{"formula": "L12 TiPt3", "sg": "Pm-3m", "xc": "vdW-DF2", "volume [Å³/atom]": 16.8, "lab value": "volume = 14.80 Å³/atom (diffraction)"}
{"formula": "tetragonal ScLaRu2Sn2", "sg": "P4mm", "xc": "DFT-r2SCAN", "volume [Å³/atom]": 23.4}
{"formula": "tetragonal ordered Mg0.5Zn0.5O", "sg": "P-4m2", "case": "at 10 GPa", "xc": "PET-OMat-S (machine-learned potential)", "volume [Å³/atom]": 11.5}
{"formula": "tetragonal ordered GeS0.5Te0.5", "sg": "I-42d", "xc": "PET-OMAD-S (machine-learned potential)", "volume [Å³/atom]": 24.5}
{"formula": "rhombohedral BaSrTe2O8", "sg": "R-3", "xc": "MS-PBEl", "volume [Å³/atom]": 18.2}
{"formula": "tetragonal Ce4Mn4SiGe3", "sg": "I4mm", "xc": "DFT-PBEsol", "volume [Å³/atom]": 18.4}
{"formula": "tetragonal FeAg2Cu", "sg": "P4/mmm", "xc": "DFT-HSE06", "volume [Å³/atom]": 15.5}
{"formula": "cubic MgAuCuGa", "sg": "F-43m", "xc": "rVV10+SOC", "volume [Å³/atom]": 16.3}
{"formula": "MoSTe", "sg": "Cm", "xc": "r²SCAN+D3(BJ)", "volume [Å³/atom]": 22.0}
{"formula": "ZnGeP2", "sg": "C222", "xc": "DFT-PBEsol", "volume [Å³/atom]": 19.7, "lab value": "ZnGeP2 (I-42d): volume = 20.05 Å³/atom (diffraction)"}
{"formula": "LaZnSi", "sg": "P-6m2", "case": "+2% biaxial strain in the (0001) plane", "xc": "DFT-PBEsol", "volume [Å³/atom]": 22.3}
{"formula": "cubic ZrIrAgIn", "sg": "F-43m", "xc": "DFT-PBEsol", "volume [Å³/atom]": 17.8}